Calculated properties

Compound, Space group, Functional, Remark, Result, measured
cubic PrB6, Pm-3m, LDA, -, cell length a 4.089 Å, a = 4.121 Å (CaB6 type)
monoclinic Na2In2SiS6, Cc, rev-vdW-DF2, -, "cell length a 12.071 Å; unit-cell parameter b 7.796 Å; cell parameter along the c axis 12.282 Å; ∠(a, c) 108.58 deg", -
LBO (LiB3O5), Pna2_1, r2SCAN0, -, cell length a 8.334 Å; unit-cell parameter b 7.305 Å; cell parameter along the c axis 5.160 Å, "a = 8.46, b = 7.381, c = 5.17 Å (248 K, diffraction, on the paper's own axes)"
1T-CrTe2, P-3m1, BEEF-vdW, -, cell length a 3.873 Å; cell parameter along the c axis 6.306 Å, "a = 3.788, c = 6.103 Å (powder X-ray diffraction)"
scheelite CaWO4, -, optB86b-vdW, -, cell length a 5.241 Å; cell parameter along the c axis 11.344 Å, "a = 5.243, c = 11.374 Å (scheelite)"
monoclinic LiSrBO3, P2_1/c, r2SCAN, -, "cell length a 6.478 Å; unit-cell parameter b 6.699 Å; cell parameter along the c axis 7.682 Å; ∠(a, c) 122.64 deg", "a = 6.476, b = 6.684 Å (diffraction, on the paper's own axes)"
argyrodite-type Ag7AsS6, -, AM05, -, cell length a 10.389 Å, a = 10.475 Å (diffraction)
Ni3(BO3)2 kotoite, -, r2SCAN, -, cell length a 4.449 Å; unit-cell parameter b 5.398 Å; cell parameter along the c axis 8.276 Å, "a = 4.459, b = 5.396, c = 8.297 Å (diffraction, on the paper's own axes)"
stannite Cu2ZnGeSe4, I-42m, LDA, -, cell length a 5.497 Å; cell parameter along the c axis 10.961 Å, "a = 5.611, c = 11.051 Å (295 K, X-ray powder diffraction)"
cubic LuIr2, Fd-3m, LDA, -, cell length a 7.373 Å, a = 7.453 Å (diffraction)
rock-salt AgBr, Fm-3m, PBE, -, cell length a 5.840 Å, a = 5.774 Å (fcc)
monoclinic InBr3, C2/m, AM05, it relaxed far from the starting structure, "cell length a 6.854 Å; unit-cell parameter b 11.871 Å; cell parameter along the c axis 10.478 Å; ∠(a, c) 101.46 deg", "a = 6.646, b = 11.641, c = 6.633 Å (diffraction, on the paper's own axes)"
alpha-FeP4, -, r2SCAN+D4, -, "cell length a 4.598 Å; unit-cell parameter b 13.593 Å; cell parameter along the c axis 6.970 Å; ∠(a, c) 101.56 deg", -
Li2WO4-I, -, PBE, -, cell length a 14.554 Å; cell parameter along the c axis 9.698 Å, "a = 14.361, c = 9.602 Å (diffraction)"
monticellite (CaMgSiO4), Pnma, HSEsol, -, cell length a 11.027 Å; unit-cell parameter b 6.315 Å; cell parameter along the c axis 4.785 Å, "a = 11.105, b = 6.381, c = 4.821 Å (diffraction, on the paper's own axes)"
Ba2ZrS4, I4/mmm, B3LYP, -, cell length a 5.039 Å; cell parameter along the c axis 15.977 Å, "a = 4.854, c = 15.911 Å (single crystal, 100 K, single-crystal X-ray diffraction)"
ErCl3, C2/m, MS2, -, "cell length a 6.818 Å; unit-cell parameter b 11.785 Å; cell parameter along the c axis 6.732 Å; ∠(a, c) 109.05 deg", -
orthorhombic HfAu3, Pmmn, B3LYP, -, cell length a 4.938 Å; unit-cell parameter b 6.202 Å; cell parameter along the c axis 4.957 Å, -
β-Ge3N4, P63/m, r2SCAN, -, cell length a 8.061 Å; cell parameter along the c axis 3.088 Å, "a = 8.038, c = 3.074 Å (powder)"
Co3Sn2S2, R-3m, BLYP, -, cell length a 5.559 Å; cell parameter along the c axis 13.415 Å, "a = 5.368, c = 13.183 Å (shandite, single crystal, hexagonal setting, diffraction)"
cubic EuF2, -, HSE06+D3, -, cell length a 5.801 Å, "a = 5.84 Å (fluorite, nearest to 1:2 stoichiometry obtained, may contain some trifluoride)"
CsCl-type FeAl, -, vdW-DF-cx, -, cell length a 2.852 Å, a = 2.9 Å (CsCl type)
magnetoplumbite-type SrFe12O19, -, PBE+D3, D3 may have made this false, cell length a 5.818 Å; cell parameter along the c axis 22.909 Å, "a = 5.89, c = 23.04 Å (M-type hexagonal ferrite, 298 K)"
C15 HoIr2, -, r2SCAN, -, cell length a 7.510 Å, a = 7.503 Å (diffraction)
ferroelectric Sn2P2S6, -, PBEsol, -, "cell length a 6.497 Å; unit-cell parameter b 7.445 Å; cell parameter along the c axis 11.133 Å; ∠(a, c) 124.45 deg", "a = 6.529, b = 7.485, c = 11.317 Å (on the paper's own axes)"
NdPO4, P21/c, LAK, -, "cell length a 6.454 Å; unit-cell parameter b 7.023 Å; cell parameter along the c axis 8.199 Å; ∠(a, c) 126.25 deg", "b = 6.95 Å (diffraction, on the paper's own axes)"
Ni2SiO4 spinel, -, AM05, -, cell length a 8.022 Å, "a = 8.043 Å (γ (spinel), 296 K, X-ray diffraction)"
orthorhombic Sm4GaSbS9, Aea2, revPBE, -, cell length a 13.833 Å; unit-cell parameter b 14.254 Å; cell parameter along the c axis 14.600 Å, "a = 13.64, b = 13.983, c = 14.166 Å (293 K, diffraction, on the paper's own axes)"
Cs2ZnSn3Se8, P212121, revPBE, it relaxed far from the starting structure, cell length a 8.073 Å; unit-cell parameter b 14.984 Å; cell parameter along the c axis 19.299 Å, "a = 7.815, b = 12.653, c = 18.375 Å (293 K, diffraction, on the paper's own axes)"
orthorhombic SbSeI, Pnma, B3LYP, it relaxed far from the starting structure, cell length a 10.140 Å; unit-cell parameter b 4.286 Å; cell parameter along the c axis 12.522 Å, "a = 8.698, b = 4.127, c = 10.412 Å (diffraction, on the paper's own axes)"
titanite (CaTiSiO5), C2/c, RPBE, -, "cell length a 6.758 Å; unit-cell parameter b 8.826 Å; cell parameter along the c axis 7.197 Å; ∠(a, c) 114.28 deg", -
tetragonal Cs2Hg6S7, P4_2nm, r2SCAN+D3, -, cell length a 14.036 Å; cell parameter along the c axis 4.177 Å, "a = 13.958, c = 4.159 Å (tetragonal)"